First-principles data

HSE06 predicts that Co4NiAu (space group P4/mmm) has a density of states within about 0.2 eV of the Fermi level of 0.352 states/eV per atom, a spin polarisation near the Fermi level of -41.66 % and a largest spin moment on one atom of 2.086 μB.
PET-OMat-S (machine-learned potential) predicts that In2Al2As3Bi (space group Pmm2) has a shear modulus (Hill average) of 24.14 GPa, a Young's modulus (Hill average) of 62.33 GPa, a Poisson's ratio (Hill average) of 0.291, a longitudinal speed of sound in a polycrystal of 3.974 km/s, a transverse speed of sound in a polycrystal of 2.158 km/s and an elastic Debye temperature of 234.0 K.
When PdO (P42/mmc) is measured, the volume is 12.23 Å³/atom (diffraction). r2SCAN0 predicts that tetragonal PdO (space group P4_2/mmc) has a volume of 12.3 Å³/atom.
LDA gives CaLaPdZn2 (space group C2) a density of states within about 0.4 eV of the Fermi level of 0.627 states/eV per atom.
LDA predicts that HfAu2 (space group I4/mmm) (constrained to the TiAu2 lattice) has a density of states within about 0.2 eV of the Fermi level of 0.402 states/eV per atom and a mean Fermi velocity of 2.991 10⁵ m/s.
r2SCAN+rVV10 predicts that Mg2Nb2O7 (space group C2/m) has a hole mass (harmonic mean over directions) of 1.498 m_e.
HSE06 predicts that ZnIn2SeS3 (space group Cm) has a computed band gap of 2.24 eV.
PET-OMat-S (machine-learned potential) gives MgLa2SiO6 (space group R-3) (remark: without LO-TO splitting) a highest zone-center phonon frequency of 730 cm-1.
r²SCAN gives Co2Ge (space group Fm-3m) a density of states within about 0.4 eV of the Fermi level of 1.325 states/eV per atom.
r²SCAN gives PtCu3Ag2 (space group P-3m1) a density of states within about 0.2 eV of the Fermi level of 0.317 states/eV per atom.
PBEsol predicts that Ga3AlP2Sb2 (space group Pmm2) (remark: doubtful: the gap is so narrow that the bands may be inverted) has a mean electron effective mass of 0.06 m_e.
PBEsol predicts that Na2LaAgI6 (space group P-3m1) (remark: without LO-TO splitting) has a highest zone-center phonon frequency of 159 cm-1.
PBEsol predicts that Sr2SSe (space group R-3m) has an elastic constant C33 of 80.55 GPa, an elastic constant C44 of 40.45 GPa, a Poisson's ratio (Hill average) of 0.234, a longitudinal speed of sound in a polycrystal of 4.658 km/s, a transverse speed of sound in a polycrystal of 2.745 km/s and an elastic Debye temperature of 297.3 K.
PBEsol gives high-temperature tetragonal NbPO5 (+1.6% isotropic strain within the (100) plane) (remark: without LO-TO splitting) a highest zone-center phonon frequency of 1136 cm-1.
PBEsol predicts that Ag3TlBi2O6 (space group C2/m) has a mean electron effective mass of 0.69 m_e.
HSE06 predicts that TiNi2 (space group Cmcm) has a density of states within about 0.4 eV of the Fermi level of 0.484 states/eV per atom and a highest zone-centre vibration of the computed cell of 299.8 cm⁻¹.
LDA gives LiTaPtHg (space group F-43m) a volume of 15.3 Å³/atom.
MS2 gives CdMgO2 (space group P4/mmm) a computed smallest direct gap of 2.247 eV.
PBEsol gives LaRuP (space group P6_3/mmc) a bulk modulus of 128 GPa.
HSE06 predicts that BaPdSnSi2 (space group I4mm) (shear strain of +3% between the [001] and [110] directions) has a density of states within about 0.2 eV of the Fermi level of 0.306 states/eV per atom, an energy relative to the unstrained cell of 3.017 meV/atom and a shear stress of 1.418 GPa.
PBEsol gives Ti2N (space group P6_3/mmc) a computed band gap of 0.00 eV.
PBEsol predicts that NaH (space group R3m) has a static dielectric constant of 10.1.
PBEsol predicts that NaLiAl2O4 (space group R-3m) (2/2 superlattice) has a mean lattice thermal conductivity at 300 K of 16.97 W/(m K), a lattice thermal conductivity across the c axis at 300 K of 22.18 W/(m K), a lattice thermal conductivity along the c axis at 300 K of 6.547 W/(m K) and a mean lattice thermal conductivity at 300 K with a single isotope of each element of 17.30 W/(m K).
HSE06 predicts that InNiO2 (space group C2/m) has a computed band gap of 0.00 eV.